Calculated properties

DFT (r2SCAN) gives Ba2 Mo1 N2 (space group P4/nmm) a volume of 28.3 Å³ per atom.
In the lab, BP (F-43m) shows a volume of 11.68 Å³/atom (diffraction). r2SCAN+rVV10 predicts that cubic BP has a volume of 11.6 Å³ per atom.